{"formula": "WO3", "sg": "P-42_1m, No. 113", "experimental value": "WO3 (P21/c): volume 13.24 Å³/atom (diffraction)", "xc": "PBE0", "volume per atom [A^3/atom]": 13.9}